Calculated properties

M06-2X gives AlBSb2 [Pmn2_1] a theoretical lowest direct bandgap of 2.462 eV.
optB88-vdW predicts that InGa5P5Sb [P3m1] (remark: doubtful: the gap is so narrow that the bands may be crossed or inverted) has a theoretical lowest direct bandgap of 0.079 eV.
HISS predicts that CuAlO2 (copper aluminum dioxide) [I-42d] (remark: doubtful) has a theoretical lowest direct bandgap of 2.683 eV.
GGA-PBEsol gives CsRbH2Br4 [I422] a theoretical lowest direct bandgap of 4.446 eV.
HSE gives In4PAsSb2 [Pmm2] (+1% (001) biaxial strain) a theoretical lowest direct bandgap of 0.353 eV.
DD-RSH-CAM gives Cu2HgBrCl2I [P1] (+0.8% (001) biaxial strain) a theoretical lowest direct bandgap of 2.850 eV.
DD-RSH-CAM predicts that BN (boron nitride) [F-43m] (+3.6% axial strain in the [111] direction) has a theoretical lowest direct bandgap of 10.45 eV. When BN (hexagonal (layered), P63/mmc) is measured, the smallest direct gap is 6.42 eV (film, 300 K, photocurrent excitation spectroscopy).
HSE gives Pb3Hf2O7 [I4/mmm] (at the lattice parameters of Ba3Hf2O7) a theoretical lowest direct bandgap of 3.007 eV.
HSE predicts that wurtzite magnesium telluride (+0.75% (0001) biaxial strain) has a theoretical lowest direct bandgap of 3.213 eV, a ΔE vs. the undeformed cell of 0.745 meV/atom and an average in-plane normal stress (+ tensile, − compressive) of 0.491 GPa. In the lab, unstrained MgTe (β, wurtzite, P63mc) shows a band gap of 3.49 eV (direct).
TM predicts that ordered Sc0.75Ga0.25N [C2/m] (at the lattice parameters of Sc3InN4) has a theoretical lowest direct bandgap of 1.304 eV.
HSE gives Lu2CrO6 [I-42m] (+4.5% [110]/[001] shear strain) a theoretical lowest direct bandgap of 3.830 eV.
HSE predicts that Rb2K2CdSb2 [R-3m] has a theoretical lowest direct bandgap of 1.410 eV.
HSE06+D3(BJ) predicts that Hf2PtSe3STe2 [Cm] (+2% (001) biaxial strain) has a theoretical lowest direct bandgap of 1.172 eV.
HSE06+D3(BJ) predicts that Cu2SbAsS8 [C2] has a theoretical lowest direct bandgap of 1.757 eV, a harmonic average of the effective mass of holes over crystal directions of 1.071 m_e, an isotropic shear modulus μ (Hill approximation) of 9.37 GPa, an aggregate Young's modulus Y (VRH) of 24.52 GPa and a polycrystalline Poisson's ratio ν (Hill average) of 0.308.
r2SCAN+D3(BJ)-ATM gives cinnabar-type HgSe [P3221] (-1.5% biaxial strain in the (11-20) plane) a theoretical lowest direct bandgap of 1.139 eV. Measurements on unstrained HgSe (F-43m) find a band gap of 0.0 eV (zero-gap material).
HSE predicts that Be3CdTe4 [P-43m] has a theoretical lowest direct bandgap of 2.617 eV.
HSE gives MgCdZn2Se4 [Pmm2] a theoretical lowest direct bandgap of 2.318 eV.
HSEsol gives ordered Cs0.5Rb1.5Te [P-4m2] a theoretical lowest direct bandgap of 2.620 eV, a harmonic average of the effective mass of holes over crystal directions of 1.897 m_e, an isotropic shear modulus μ (Hill approximation) of 5.33 GPa, an aggregate Young's modulus Y (VRH) of 14.04 GPa, an elastic tensor component C11 of 19.77 GPa and an elastic tensor component C12 of 9.74 GPa.
GGA-PBEsol predicts that chalcostibite copper antimony disulphide (-1% axial strain in the [001] direction) has a theoretical lowest direct bandgap of 0.869 eV. Measurements on unstrained CuSbS2 (Pnma) find a smallest direct gap of 1.45 eV (powder, diffuse reflectance).
r2SCAN+SOC predicts that MgCd2ZnSSe3 [Pm] has a theoretical lowest direct bandgap of 1.328 eV.
evGW0@r2SCAN predicts that Rb2TiBr6 [I4/m] (on the lattice of Rb2ZrBr6) has a theoretical lowest direct bandgap of 4.385 eV.
WC gives AlB3P4 [Cm] (+0.8% (010) biaxial strain) a theoretical lowest direct bandgap of 0.694 eV.
HSE gives AgScGeO4 [I-4] (at the lattice parameters of AgAlGeO4) a theoretical lowest direct bandgap of 3.962 eV.
HSEsol gives Sr2ScTaO6 [P4/mmm] a theoretical lowest direct bandgap of 4.460 eV.